DFT results

Task: estimate the the RPA on the volume (on r²SCAN's orbitals) result for tetragonal PbTiO3 in P4mm.
Answer: volume by the RPA 12.91 Å³ per atom
When it is measured, the volume is 12.67 Å³/atom (158 K, diffraction).

Q: What does the RPA on the volume (on r²SCAN's orbitals) give for Ta3Au2C2 in R-3m?
A: The volume by the RPA is 14.11 Å³ per atom.